Y3Ge7 (Cmmm), ε_biax = +3.6% in the (001) plane; r2SCAN; DOS within ~0.2 eV of E_F 0.357 states/eV per atom; E_strained − E_unstrained 19.57 meV atom⁻¹; average in-plane stress (σ_xx + σ_yy)/2 (tensile > 0) 3.992 GPa
Na3FeO4 (I4/mmm); PBEsol (remark: not the ground state); DOS within ~0.2 eV of E_F 0.308 states/eV per atom; near-E_F spin polarization -19.57 %; largest local spin magnetic moment μ_spin 2.871 μ_B
CrIr4 (I4/m); PBEsol; DOS within ~0.2 eV of E_F 0.934 states/eV per atom
Au5AgSb (P4/mmm), -4.5% biaxial strain in the (100) plane; rSCAN; DOS within ~0.2 eV of E_F 0.344 states/eV per atom
IrB (Cmcm); HSE06; DOS within ~0.2 eV of E_F 0.074 states/eV per atom
Ni3Sb2 (Ibam), ε_biax = +1% in the (001) plane; r2SCAN; DOS within ~0.2 eV of E_F 0.443 states/eV per atom; E_strained − E_unstrained 1.837 meV atom⁻¹; average in-plane stress (σ_xx + σ_yy)/2 (tensile > 0) 1.841 GPa
HfPt2Se5Te (P3m1), +1.5% biaxial strain in the (0001) plane; MS-B86bl; DOS within ~0.2 eV of E_F 0.129 states/eV per atom
Fe3Sn (Pm-3n); LDA; DOS within ~0.2 eV of E_F 0.815 states/eV per atom; near-E_F spin polarization -28.80 %; largest local spin magnetic moment μ_spin 2.373 μ_B [observed: Fe3Sn (P63/mmc): ordered moment 2.27 μB (single crystal, for Fe, 2 K, SQUID saturation magnetisation per Fe)]
KFeTa2O6 (Fm-3m); MS2 (remark: not the ground state; doubtful); DOS within ~0.2 eV of E_F 0.494 states/eV per atom
Ti6PdIn (Pm-3), under 1.5 GPa pressure; r2SCAN; DOS within ~0.2 eV of E_F 1.141 states/eV per atom
Rh3Ni3Cu (Cm); PBEsol; DOS within ~0.2 eV of E_F 1.583 states/eV per atom; near-E_F spin polarization -20.07 %; largest local spin magnetic moment μ_spin 0.626 μ_B
CuCo2Sn2 (Pmma); PBEsol; DOS within ~0.2 eV of E_F 0.665 states/eV per atom; near-E_F spin polarization -17.68 %; largest local spin magnetic moment μ_spin 0.360 μ_B
CoPt5 (Amm2); HSE06; DOS within ~0.2 eV of E_F 0.608 states/eV per atom; near-E_F spin polarization -18.90 %; largest local spin magnetic moment μ_spin 2.482 μ_B
Y4AgAl3 (Pmm2); LAK; DOS within ~0.2 eV of E_F 0.823 states/eV per atom
MgSc2Sn2 (P4/mbm), lattice parameters set to MgSc2Ge2 values; LDA; DOS within ~0.2 eV of E_F 0.410 states/eV per atom
B2 CoSi, uniaxially strained by -1% along [111]; PBEsol+SOC; DOS within ~0.2 eV of E_F 0.900 states/eV per atom; largest local spin magnetic moment μ_spin 0.467 μ_B; max. abs. orbital moment on a single atom 0.012 μ_B
Ti2FeCoSb2 (R3m); PBEsol; DOS within ~0.2 eV of E_F 1.044 states/eV per atom; near-E_F spin polarization -47.63 %; largest local spin magnetic moment μ_spin 0.772 μ_B
L12 Fe3Ge, uud spin arrangement; optB86b-vdW+SOC; DOS within ~0.2 eV of E_F 1.674 states/eV per atom; largest local spin magnetic moment μ_spin 1.717 μ_B; max. abs. orbital moment on a single atom 0.067 μ_B; energy relative to the FM-initialized state 189.7 meV per Fe atom [observed: Fe3Ge (Pm-3m): ordered moment 2.2 μB (for Fe, by magnetisation measurements)]
Sc4SbS3 (Pmm2); r2SCAN+D3(BJ)-ATM; DOS within ~0.2 eV of E_F 0.481 states/eV per atom
NiTaNb2W4 (C2/m), ε_biax = -3% in the (001) plane; r2SCAN; DOS within ~0.2 eV of E_F 0.736 states/eV per atom; E_strained − E_unstrained 37.63 meV atom⁻¹; average in-plane stress (σ_xx + σ_yy)/2 (tensile > 0) -12.76 GPa
Au3Cu (Imm2); HSE06; DOS within ~0.2 eV of E_F 0.246 states/eV per atom; average band velocity magnitude at E_F 11.67 10⁵ m/s
ReGe (P213), on the lattice of MnGe; rMS-RPBEl; DOS within ~0.2 eV of E_F 0.594 states/eV per atom
Sr2SnBi2 (Immm); BLYP; DOS within ~0.2 eV of E_F 0.422 states/eV per atom
YIn2AlSb4 (I4/mmm); r2SCAN; DOS within ~0.2 eV of E_F 0.492 states/eV per atom